First-principles data

Calculations on 15R-SZn (initial space group R3m, form 2) with MACE-MPA-0 (machine-learned potential) yield an energy per atom referenced to form 1 in space group R3m of 0.41 meV per atom.

Calculations on ordered NiSi0.75Ge0.25 [Pm] (under uniaxial strain of +3% in the [100] direction) with DFT-PBEsol (remark: doubtful: the k-mesh, or the interpolation on it, may be too coarse) yield a D(E) averaged from about 0.2 eV below to about 0.2 eV above EF of 0.277 states/eV per atom.

With PET-OMat-S (machine-learned potential), we obtain for cubic SiV3 (at a pressure of 12 GPa) (remark: without LO-TO splitting) a maximum zone-center phonon frequency (no LO-TO splitting) of 381 1/cm.

Calculations on N2SrV [P4/nmm] (at a pressure of 20 GPa) with DFT-r2SCAN yield a D(E) averaged from about 0.2 eV below to about 0.2 eV above EF of 0.641 states/eV per atom.

Calculations on MoN2V [P4/mmm] with MACE-MPA-0 (machine-learned potential) yield an atomic volume of 9.4 Å³/atom.

Calculations on AlNi [R-3m] (+4.5% biaxial strain parallel to (0001)) with DFT-PBEsol yield an atomic volume of 13.0 Å³/atom. In the lab, unstrained AlNi (Pm-3m) shows a volume of 11.96 Å³/atom (diffraction).

With DFT-PBE, we obtain for GeO4Zr [I-4m2] a theoretical energy gap of 3.12 eV.

Calculations on PbSnSTe [Pmmn] with PET-OMAD-S (machine-learned potential) yield an atomic volume of 28.3 Å³/atom.

Calculations on β-NOTa [P21/c] (under uniaxial strain of -2.4% in the [001] direction) with DFT-r2SCAN yield a theoretical lowest direct band-gap energy E_dir of 2.402 eV. Experimentally, unstrained NOTa (P21/c) has a smallest direct gap of 2.67 eV (powder, optical).

With PBE0, we obtain for Na6NP [P-6m2] a theoretical energy gap of 0.96 eV.

Calculations on NbSe4W [Cmmm] with MACE-MPA-0 (machine-learned potential) yield an atomic volume of 22.7 Å³/atom.

With DFT (LDA), we obtain for CdO6Zn5 [Cm] a cell length a of 16.92 Å, a lattice constant b of 3.225 Å, a unit-cell edge length c of 5.626 Å, a crystal density of 6.140 g/cm^3, an average nearest-neighbour interatomic distance of 1.960 Å and a β (conventional cell) of 109.4 °.

With DFT-PBE, we obtain for a 2D sheet of Fe2S2Se (remark: not the ground state) an average nearest-neighbour interatomic distance of 2.155 Å, a separation of the outermost nuclei along the surface normal of 6.079 Å, a cell length a of 3.427 Å and a mean bond length between the Fe site and its 4 nearest neighbours of 2.160 Å.

With SevenNet-l3i5 (machine-learned potential), we obtain for SrMg2N2 [P4mm] (-0.5% uniaxial strain along [100]) a strain-induced change in total energy of 0.182 meV per atom and an applied uniaxial stress (σ > 0 for tension) of -0.699 GPa.

Calculations on WMoS4 [Pm] with PBE+D3(BJ) yield a mean bond length between the Mo site and its 8 nearest neighbours of 2.520 Å.

With DFT-PBE, we obtain for LaO6Pb2Ta [C2/m] (+2.4% biaxial strain parallel to (001)) a CBM effective mass of 0.35 m0.